First-principles data

Calculations on hexagonal barium monoaluminate (P6322, no. 182) (+1.5% uniaxial strain along [1-100], other dimensions held) with HSE06 (remark: without LO-TO splitting) yield a highest-frequency Γ mode without LO–TO splitting of 971 cm-1.
With PET-OMat-S (machine-learned potential), we obtain for BaO2 (Cmcm) (remark: doubtful: it relaxed to a cell whose proportions differ from the given one's by over 8%; without LO-TO splitting) a highest-frequency Γ mode without LO–TO splitting of 850 cm-1. In experiments on BaO2 (I4/mmm), the highest zone-centre phonon is 843 cm⁻¹ (powder, Raman).
Calculations on tetragonal AlV3 (P4/mmm, no. 123) with AM05 (remark: without LO-TO splitting) yield a highest-frequency Γ mode without LO–TO splitting of 334 cm-1.
Calculations on monoclinic Cs2Te5 (C2/m, no. 12) (on the lattice of Rb2Te5) with PBEsol (remark: without LO-TO splitting) yield a highest-frequency Γ mode without LO–TO splitting of 144 cm-1.
With r2SCAN, we obtain for cubic AlCrMnW (F-43m, no. 216) (remark: without LO-TO splitting) a highest-frequency Γ mode without LO–TO splitting of 360 cm-1.
With PET-OMat-S+D3(BJ) (machine-learned potential), we obtain for triclinic Cd2Hg2Se2TeS (P1, no. 1) (remark: without LO-TO splitting) a highest-frequency Γ mode without LO–TO splitting of 258 cm-1.
With PBEsol, we obtain for orthorhombic BeCaBaSb2 (Cmc21, no. 36) (remark: without LO-TO splitting) a highest-frequency Γ mode without LO–TO splitting of 366 cm-1.
Calculations on rhombohedral Al6InP7 (R3m, no. 160) with r2SCAN (remark: without LO-TO splitting) yield a highest-frequency Γ mode without LO–TO splitting of 486 cm-1.
With HSE06, we obtain for In2Al2N3As (Cmm2) (on the lattice of Ga2Al2N3As) (remark: without LO-TO splitting) a highest-frequency Γ mode without LO–TO splitting of 737 cm-1.
Calculations on tetragonal NiLaBaO4 (I4mm, no. 107) with PBEsol (remark: without LO-TO splitting) yield a highest-frequency Γ mode without LO–TO splitting of 530 cm-1.
With r2SCAN, we obtain for orthorhombic TaLi3Se2Te2 (Cmm2, no. 35) (remark: without LO-TO splitting) a highest-frequency Γ mode without LO–TO splitting of 381 cm-1.
Calculations on Ag2ZnPbS4 (I-4) (-1.5% biaxial strain in the (001) plane) with PET-OMat-S (machine-learned potential) (remark: without LO-TO splitting) yield a highest-frequency Γ mode without LO–TO splitting of 279 cm-1.